{"compound": "rhombohedral BaHfBi2", "space_group": "R-3m", "system": "-1% (0001) biaxial strain", "method": "PBEsol", "mean atomic volume [A^3/atom]": 32.5}
{"compound": "tetragonal Sc4Zr", "space_group": "I4/m", "method": "PBEsol", "basal-plane ρλ [10⁻¹⁶ Ω m²]": 14.34, "c-axis resistivity–mean free path product [10⁻¹⁶ Ω m²]": 15.86, "Poisson's ratio νH in the Hill approximation": 0.287, "isotropic aggregate VP [km s⁻¹]": 5.143, "polycrystalline shear wave velocity [km s⁻¹]": 2.812, "elastic Debye temperature θD [K]": 327.9}
{"compound": "monoclinic Zr2LiS4", "space_group": "P2/m", "method": "r2SCAN", "mean atomic volume [A^3/atom]": 20.7}
{"compound": "tetragonal K4OCl2", "space_group": "I4/mmm", "method": "SevenNet-l3i5 (machine-learned potential)", "remark": "without LO-TO splitting", "highest phonon wavenumber at q = 0 (without LO–TO splitting) [1/cm]": 281}
{"compound": "orthorhombic PdSnSb2", "space_group": "Cmmm", "method": "HISS", "polycrystalline shear wave velocity [km s⁻¹]": 1.545, "elastic Debye temperature θD [K]": 179.5}
{"compound": "tetragonal CdAg2TiS4", "space_group": "I-4", "method": "MACE-MPA-0 (machine-learned potential)", "elastic stiffness c44 [GPa]": 19.90, "Poisson's ratio νH in the Hill approximation": 0.369, "isotropic aggregate VP [km s⁻¹]": 3.857, "polycrystalline shear wave velocity [km s⁻¹]": 1.755, "elastic Debye temperature θD [K]": 203.5}
{"compound": "monoclinic In2Si2TeS5", "space_group": "Cm", "method": "SevenNet-l3i5+D3(BJ) (machine-learned potential)", "K0 [GPa]": 32}
{"compound": "trigonal InGaAlN3", "space_group": "P3m1", "system": "-3% (11-20) biaxial strain", "method": "r2SCAN", "strain along the (11-20) plane normal [%]": 2.196}
{"compound": "rhombohedral Al2B3P4As", "space_group": "R3m", "method": "r2SCAN+D3(BJ)", "theoretical electronic band gap [eV]": 0.69}
{"compound": "orthorhombic Ti5Ga", "space_group": "Cmmm", "method": "PBEsol", "mean atomic volume [A^3/atom]": 16.0}
{"compound": "hexagonal cadmium(II) telluride", "system": "+3% (11-20) biaxial strain", "method": "r2SCANh+SOC", "theoretical direct gap Eg,dir [eV]": 1.203, "strain energy [meV per atom]": 12.59, "avg. in-plane stress (+ = tension) [GPa]": 1.920, "observed": "CdTe (P63mc): band gap = 1.47 eV (film, UV-Vis absorption)"}
{"compound": "BaAgSb", "space_group": "P-6m2", "method": "PET-OMAD-S (machine-learned potential)", "K0 [GPa]": 41}
{"compound": "monoclinic Ba2CdCaSe4", "space_group": "P2/m", "method": "AM05", "heat of formation [eV per atom]": -1.58}
{"compound": "tetragonal BaGaN", "space_group": "P4/nmm", "method": "HSE06", "remark": "doubtful: it includes the strain energy of another functional's geometry", "heat of formation [eV per atom]": -0.43}
{"compound": "Al4P3As", "space_group": "P-4m2", "system": "+1.6% uniaxial strain along [100]", "method": "OFR2", "mean atomic volume [A^3/atom]": 21.1}
{"compound": "monoclinic HfSn2S5Se", "space_group": "Cm", "method": "optB88-vdW", "remark": "doubtful: the gap is so narrow that the bands may be inverted", "CBM effective mass [m_0]": 0.65}